Computed values

In experiments on unstrained SrMnO3 (P63/mmc), the volume is 11.64 Å³/atom (diffraction). Within SevenNet-l3i5+D3(BJ) (machine-learned potential), low-temperature 4H-SrMnO3 (biaxial ε_∥ = +1.5%, (001) plane) (remark: not the ground state) is found to have a V/N of 12.3 Å³ per atom. Ba2TiSnO6 (P4mm) (biaxial ε_∥ = -1%, (001) plane) was studied in GGA-PBE, where its V/N equals 13.8 Å³ per atom. Within PET-MAD-S 1.6 (machine-learned potential), IrSeTe (Pmn2_1) is found to have a V/N of 22.0 Å³ per atom. Within SevenNet-0 (machine-learned potential), Au2NiSn3 (R-3c) is found to have a V/N of 21.7 Å³ per atom. ScAlN2 (P-4m2) was studied in GGA-PBEsol, where its V/N equals 12.4 Å³ per atom. AlB5N6 (P3m1) was studied in GFN1-xTB (tight binding), where its V/N equals 6.8 Å³ per atom. Within MACE-MPA-0 (machine-learned potential), LiAgSe (P4/nmm) (-2% biaxial strain in the (001) plane) is found to have a V/N of 18.1 Å³ per atom. AgScO2 (P3m1) was studied in GGA-PBE, where its V/N equals 15.8 Å³ per atom.